First-principles data

1. Ba8CuO24W3Y4 (space group No. 139): r2SCAN+U magnetization M 0.00 μ_B/atom
2. CoFe4Nd (space group No. 187), (10-11) facet: DFT (r2SCAN) surface formation energy 1.96 J/m2
3. Rb6AlSb3 (space group P21/m): DFT (r2SCAN) shear modulus 7 GPa, tensile modulus 19 GPa
4. AcGaN (space group No. 166): r2SCAN+rVV10 maximum phonon frequency ω_max at the Gamma point (no NAC) 475 1/cm
5. S3Sb2 (space group No. 14), temperature: 300: HSE06+D3 κL,c (300 K, BTE, HSE06) 3.19 W/m-K; vs expt.: S3Sb2 (Pnma): thermal conductivity = 1.3 W/(m K) (300 K)
6. Hg2GeSe4 (space group I-4): r2SCANh atomic volume 27.1 A^3/atom; vs expt.: volume = 25.93 Å³/atom (diffraction)
7. Ag3Al5 (space group No. 160), spin-orbit: if heavy: DFT (r2SCAN) ω_log (r2SCAN, with any SOC correction) 20.3 meV, λep⟨(ħω)²⟩ in r²SCAN, including any correction for spin–orbit coupling 225 meV²
8. CMgN2 (space group No. 166), temperature: 300: Boltzmann equation in r2SCAN r2SCAN BTE lattice thermal conductivity at room temperature, averaged over x, y and z 24.88 W/m-K, minimum over directions of the lattice thermal conductivity κl at room temperature from r2SCAN Boltzmann transport 23.19 W/m-K, ratio of maximum to minimum directional lattice thermal conductivity at room temperature from the Boltzmann transport equation with the r2SCAN functional 1.22, r2SCAN Boltzmann-equation mean phonon linewidth relative to frequency at room temperature 1.11 %, r2SCAN BTE coherent share of κ_lat at room temperature 0.99 %
9. O4Y2 (space group No. 12): Boltzmann transport at a constant relaxation time (r2SCAN's bands fitted to HSE06's, with spin-orbit coupling) maximum n-type power factor at 600 K (τ = 10 fs) 52.4 μW/(cm K²), best-axis power factor S²σ at optimal electron doping at 600 K for a relaxation time of 10 fs 93.3 μW/(cm K²), maximum p-type power factor at 600 K (τ = 10 fs) 46.5 μW/(cm K²), maximum p-type power factor along the best axis at 600 K (τ = 10 fs) 71.5 μW/(cm K²), electron conductivity effective mass at n = 10²¹ cm⁻³ and 600 K 1.20 m_0, S (n-type, 10²¹ cm⁻³, 600 K, constant τ) -149 μV K⁻¹
10. Na2HgPb (space group Cmcm): r2SCAN, for the best-conducting or the mean polarisation (remark: above a zero of ε1 at 0.46 eV that is too damped to count) Epl of the lowest plasmon mode (best-conducting or average polarization) 8.96 eV
11. CoV (space group No. 227): DFT (r2SCAN) formation energy from the elements 0.02 eV/atom
12. alpha-quartz BeF2 (space group No. 152), (10-10) facet: DFT (r2SCAN) surface formation energy 0.92 J/m2
13. BeO2Zn (space group No. 122), (110) facet: r2SCAN+rVV10 surface formation energy 1.54 J/m2
14. Cr2Cu5O10 (space group No. 2): r2SCAN+U shear modulus 35 GPa, tensile modulus 90 GPa
15. Ca3N3Si (space group No. 148): DFT (r2SCAN) lattice contribution to the thermal conductivity at room temperature, maximized over direction (Boltzmann equation, r2SCAN functional) 8.11 W/m-K
16. ClF2IPb2 (space group No. 129): r2SCAN+rVV10 formation energy from the elements -1.89 eV/atom